Computed values

DFT-PBE gives Zn2Cd6S3Se5 (Cm) an average volume per atom of 26.8 Å³/atom.

PBE+U predicts that a N-on-O substitution (NO) in Cu2SrO2 (Fddd, #70) (substituted fraction x = 1/12) has a M_tot per cell of 1 μB and a largest local magnetic moment (spin contribution) of 0.397 μB.

DFT (LDA) gives In substituting for Li (next to 4 Ag and 4 Li) in Li4Ag2PbBi (R3m) (1 in 16) (remark: doubtful: it includes the strain energy of another functional's geometry) an energy of substitution of 1.00 eV.

rev-vdW-DF2 gives a sheet of BAs (boron arsenide) (P6_3/mmc, #194) (2-layer slab) a hole conductivity effective mass (directional harmonic mean) of 0.130 m_0.

PET-MAD-S 1.6+D3(BJ) (machine-learned potential) predicts that ordered Sc0.625Al0.375N (Cmm2, #35) has a G_H of 177.1 GPa, a VRH Young's modulus of 419.1 GPa, a Poisson's ratio (Hill) of 0.183, a longitudinal acoustic velocity (polycrystalline average) of 10.30 km s⁻¹, a polycrystalline transverse sound velocity of 6.415 km s⁻¹ and a Θ_D (elastic) of 974.6 K.

DFT-PBEsol predicts that Ga substituting for Hg in HgZnS2 (P3m1) (1 in 9) has a lattice parameter a of 3.937 Å, a unit cell dimension c of 6.587 Å and a relative variation of the volume per atom of -0.427 %.

DFT-PBE predicts that ordered Ga0.75Al0.25P (Amm2, #38) has a ΔH_f of -0.48 eV atom⁻¹.

DFT-PBEsol gives Pt2PdCs2S4 (C2/m, #12) (remark: doubtful) an average ε_∞ of 6.399 and a long-wavelength index of refraction (isotropic average) of 2.530.

SevenNet-0 (machine-learned potential) gives a Bi-on-S substitution (BiS) in ZnS (zinc sulfide) (P3m1, #156) (substituted fraction x = 1/18) an energy of substitution of 3.06 eV.

DFT-PBEsol gives the (010) surface plane of Mo3TaN4 (C2/m, #12) (4.3 Å thick film) a surface energy per unit area of 2.77 J/m².

DFT-PBEsol gives Al3PAs2 (I-4m2, #119) a theoretical largest spacing between adjacent energy levels near the Fermi level of 1.325 eV and a theoretical ε(lowest unoccupied) − ε(highest occupied) of 1.325 eV.

DFT-PBEsol gives the (10-10) surface plane of SnPbS2 (R-3m, #166) (8.3 Å thick film) a surface energy per unit area of 0.41 J/m².

DFT-PBEsol gives Mg7Li (P-6m2, #187) a lattice parameter a of 3.168 Å, a unit cell dimension c of 20.30 Å, a density ρ of 1.666 g/cc, a mean nearest-neighbour distance of 3.113 Å and a shortest nearest-neighbor distance of 3.038 Å.

In the lab, CsGaS2 (C2/c) shows a = 7.388, b = 12.128, c = 5.899 Å (monoclinic KFeS2 type, chains, single crystal, 293 K, single-crystal XRD, on the paper's own axes). DFT-r2SCAN predicts that CsGaS2-mC16 (C2/c) has a lattice parameter a of 7.492 Å, a lattice parameter b of 12.33 Å and a unit cell dimension c of 5.923 Å.

DFT-PBEsol predicts that a Sb-on-Sn substitution (SbSn) in SnZnCTe (I2_12_12_1, #24) (biaxial ε_∥ = -1% on (001) ≡ {001}_tet, 25% Sb) has a theoretical ε(lowest unoccupied) − ε(highest occupied) of 0.000 eV.

optB88-vdW gives Sc2SeTe2 (R-3m, #166) a density of states within about 0.2 eV of the Fermi energy of 0.088 states/eV per atom.

DFT-PBEsol predicts that WCr2Si6 (C222) has a K_0 of 217 GPa.

r2SCAN+D3(BJ) predicts that a sheet of ordered InTe0.75S0.25 (remark: doubtful) has an ionization potential of 5.75 eV.

PBEsol+D3(BJ) predicts that ordered Ga0.2Al0.8P (I-4, #82) (remark: doubtful: it includes the strain energy of another functional's geometry) has a ΔH_f of -0.47 eV atom⁻¹.

DFT-PBEsol gives Li2BaGeSe4 (I-42m, #121) an electron band mass of 0.37 m_0.

optB86b-vdW gives a sheet of CuSnO2 (P4mm) (3 layers) a theoretical band-gap energy of 0.00 eV.

HSE06@PBE predicts that a sheet of ordered W0.5Mo0.5Te2 (C2/m, #12) (1-layer) has an ionization potential of 4.87 eV.

PBE+rVV10L gives ZrWSeTe3 (P3m1, #156) a density of states within about 0.4 eV of the Fermi energy of 0.447 states/eV per atom.

SevenNet-0 (machine-learned potential) predicts that NiPd2Sb4 (Cm) has a K_0 of 82 GPa.